First-principles data

According to PBEsol+SOC, BiTeF (space group P63mc) has a V/N of 26.7 A^3/atom.

At the vdW-DF level, Bi4Mg5Sr (space group P-3m1) shows a V/N of 32.0 A^3/atom.

According to MS-PBEl, Cs4Na2Li2TeSe3 (space group Fmm2) (at 4.5 GPa) has a V/N of 29.2 A^3/atom.

At the rev-vdW-DF2 level, N (space group P6_3/mmc) (at p = 0.5 GPa) shows a V/N of 19.3 A^3/atom.

At the HSE06+D3(BJ) level, Pt2TaSe5Te (space group Cm) shows a V/N of 20.9 A^3/atom.

According to HSE03, In5N2PAs2 (space group Cm) has a V/N of 21.9 A^3/atom.

According to HSE06, Ti2La2SiO9 (space group C2/m) has a V/N of 12.4 A^3/atom. In the lab, it shows a volume of 12.42 Å³/atom (diffraction).

According to PET-OMat-S (machine-learned potential), LaFeGa5 (space group P4/mmm) (remark: not the ground state) has a V/N of 19.1 A^3/atom.

At the rigid-ion Morse (force field) level, pyrochlore Sc2Si2O7 (at p = 2 GPa) shows a V/N of 9.6 A^3/atom. As measured, Sc2Si2O7 (C2/m) at ambient pressure has a volume of 11.47 Å³/atom (diffraction).

According to LDA, HfTi2MoN4 (space group P3m1) has a V/N of 9.7 A^3/atom.

At the r2SCAN level, elpasolite LuLiCs2Cl6 shows a V/N of 28.2 A^3/atom.

At the PBEsol level, NiCuO2 (space group C2/m) (-0.5% (001) biaxial strain) shows a V/N of 9.2 A^3/atom.

At the HISS level, WB2 (space group Cmmm) shows a V/N of 8.6 A^3/atom. In the lab, WB2 (P6/mmm) shows a volume of 8.03 Å³/atom (diffraction).

At the HSE06 level, Ti2AuAs3 (space group P-4m2) shows a V/N of 17.1 A^3/atom.

According to r2SCAN, GaAg2SrGe (space group I4mm) has a V/N of 21.6 A^3/atom.

According to LDA, Ca6ZrSe8 (space group Fm-3m) (at 4 GPa) has a V/N of 23.7 A^3/atom.